{"formula": "zinc-blende CuCl", "experimental value": "highest zone-centre phonon = 173 cm⁻¹ (single crystal, 80 K, Raman)", "xc": "PBE", "remark": "without LO-TO splitting", "highest zone-center phonon frequency [cm-1]": 133}
{"formula": "CaMn₂Sb₂", "sg": "No. 164", "xc": "r²SCAN", "remark": "without LO-TO splitting", "highest zone-center phonon frequency [cm-1]": 214}
{"formula": "GeTiO₄", "sg": "No. 216", "case": "-3% isotropic strain within the (001) plane", "xc": "PBE", "remark": "without LO-TO splitting", "highest zone-center phonon frequency [cm-1]": 1015}
{"formula": "rutile-type IrO₂", "case": "+1.5% isotropic strain within the (110) plane", "experimental value": "unstrained IrO2 (rutile, P42/mnm): highest zone-centre phonon = 752 cm⁻¹ (Raman scattering)", "xc": "MACE-MPA-0 (machine-learned potential)", "remark": "without LO-TO splitting", "highest zone-center phonon frequency [cm-1]": 653}
{"formula": "InScAl₄N₆", "sg": "No. 156", "xc": "PET-MAD-S 1.6 (machine-learned potential)", "remark": "without LO-TO splitting", "highest zone-center phonon frequency [cm-1]": 841}
{"formula": "elpasolite Cs₂LiYCl₆", "xc": "r²SCAN", "remark": "without LO-TO splitting", "highest zone-center phonon frequency [cm-1]": 281}
{"formula": "Cu₂CaSnSe₄", "sg": "No. 121", "xc": "MACE-MPA-0 (machine-learned potential)", "remark": "without LO-TO splitting", "highest zone-center phonon frequency [cm-1]": 215}
{"formula": "KBiHf2O6", "sg": "I-42m", "xc": "PBEsol", "remark": "without LO-TO splitting", "highest zone-center phonon frequency [cm-1]": 791}
{"formula": "TiSiC₂", "sg": "No. 186", "xc": "PBEsol", "remark": "without LO-TO splitting", "highest zone-center phonon frequency [cm-1]": 790}
{"formula": "Cs2Sn2Br3I3", "sg": "Pmmm", "xc": "MACE-MPA-0+D3(BJ) (machine-learned potential)", "remark": "without LO-TO splitting", "highest zone-center phonon frequency [cm-1]": 122}
{"formula": "TaS₂", "case": "2D sheet, +0.8% in-plane biaxial strain", "xc": "PET-MAD-S 1.6 (machine-learned potential)", "remark": "without LO-TO splitting", "highest zone-center phonon frequency [cm-1]": 356}
{"formula": "PbBi₂Te₄", "case": "2D sheet", "xc": "PBEsol", "remark": "without LO-TO splitting", "highest zone-center phonon frequency [cm-1]": 145}
{"formula": "Ga₂Al₃N₄As", "sg": "No. 44", "xc": "MACE-MPA-0 (machine-learned potential)", "remark": "without LO-TO splitting", "highest zone-center phonon frequency [cm-1]": 682}
{"formula": "PdNi₃Ge₄", "sg": "No. 6", "xc": "PET-OMat-S (machine-learned potential)", "remark": "without LO-TO splitting", "highest zone-center phonon frequency [cm-1]": 263}
{"formula": "MgGe₂O₄", "sg": "No. 74", "xc": "MACE-MPA-0 (machine-learned potential)", "remark": "without LO-TO splitting", "highest zone-center phonon frequency [cm-1]": 627}
{"formula": "wurtzite CdS", "sg": "P63mc", "case": "+6.75% shear strain between [11-20] and [0001]", "experimental value": "CdS (F-43m): highest zone-centre phonon = 246 cm⁻¹ (film, 4.1 nm, 100 K, in situ resonant Raman)", "xc": "r²SCAN", "remark": "without LO-TO splitting", "highest zone-center phonon frequency [cm-1]": 294}